Pb2HfTiO6 (P4/mmm), 9 GPa by HSE → calculated band gap Eg 2.80 eV
W2S3Te (P3m1), uniaxial strain ε = -1% along [1-100] by PBE0@PBE → calculated band gap Eg 1.80 eV
MgI2O6 (P2_1), shear strain of +2.25% between the [010] and [001] directions by HSE06@PBE → calculated band gap Eg 4.80 eV
BiSbI6, sheet, +2% uniaxial strain along a shortest lattice vector by r²SCAN → calculated band gap Eg 2.55 eV
Hf2Zr2C3N (R-3m) by optB88-vdW → calculated band gap Eg 0.00 eV
CuGaBr4, isolated sheet, strained +2% along both in-plane axes by HSE → calculated band gap Eg 1.83 eV
CdMgTe2 (P3m1) by LDA → calculated band gap Eg 1.18 eV
niobium phosphide (P-6m2), biaxially strained by -1.5% in the (10-10) plane by SCAN → calculated band gap Eg 0.00 eV; vs measured: unstrained NbP (I41md): band gap = 0 eV (a metal, no gap)
HfMoZr2Te8, isolated sheet by HSE03 → calculated band gap Eg 0.00 eV
löllingite-type ruthenium diarsenide by HSE03 → calculated band gap Eg 0.88 eV; vs measured: optical gap = 0.8 eV (powder, 295 K, approximate, diffuse reflectance)
HfZrS4, isolated sheet, +1% in-plane uniaxial strain perpendicular to the shortest lattice vector by optB88-vdW → calculated band gap Eg 1.20 eV
BaSrHf2O6 (Amm2), +1% biaxial strain in the (001) plane by WC → calculated band gap Eg 3.48 eV